Formula & Space group & Method & Cell volume per atom [Å3/atom] & experiment \\
\hline
Y2Sc3Se5 & R-3m & r2SCAN meta-GGA & 21.8 & - \\
HgCd$_3$S$_4$ & P$\bar{4}$3m & r2SCAN+rVV10 & 25.1 & - \\
FeO & C2/m & r2SCAN meta-GGA & 11.1 & FeO (R-3m): volume = 10.04 Å³/atom (12 K, diffraction) \\
Ba$_2$CeMnO$_6$ & Fm$\bar{3}$m & r2SCAN meta-GGA & 14.2 & - \\